When Ga4P2AsSb (P3m1) (+1.5% biaxial strain in the (0001) plane) is calculated with DFT-HSE06, the calculated smallest direct gap is 0.210 eV.
We ran DFT-r2SCAN on SnNa2F6 (P-31m) and found that its calculated smallest direct gap is 6.266 eV.
When beta-quartz GeO2 (P6222) is calculated with HSE12s, the calculated smallest direct gap is 5.824 eV. Measurements on GeO2 (rutile, P42/mnm) find a band gap of 4.68 eV (10 K, optical absorption).
We ran HSEsol on M-type LuTaO4 (C2/c) (+1% biaxial strain in the (001) plane) and found that its calculated smallest direct gap is 5.801 eV.
When SrNa2Se2 (P-3m1) (+2% biaxial strain in the (11-20) plane, other dimensions held) is calculated with DFT-HSE06, the calculated smallest direct gap is 3.160 eV, the hole mass (harmonic mean over directions) is 0.720 m_e, the energy relative to the unstrained cell is 4.514 meV/atom and the mean in-plane stress, positive in tension is 1.418 GPa.
We ran HSE06+D3(BJ) on CH3Cl3Sn (Pnma) and found that its calculated smallest direct gap is 5.108 eV and its hole mass (harmonic mean over directions) is 1.345 m_e.
When TaIn2PO8 (Cmmm) (at 6 GPa) is calculated with TASK, the calculated smallest direct gap is 2.959 eV.
We ran DFT-HSE06 on MgCs2GeS4 (I-42m) and found that its calculated smallest direct gap is 3.985 eV and its hole mass (harmonic mean over directions) is 0.951 m_e.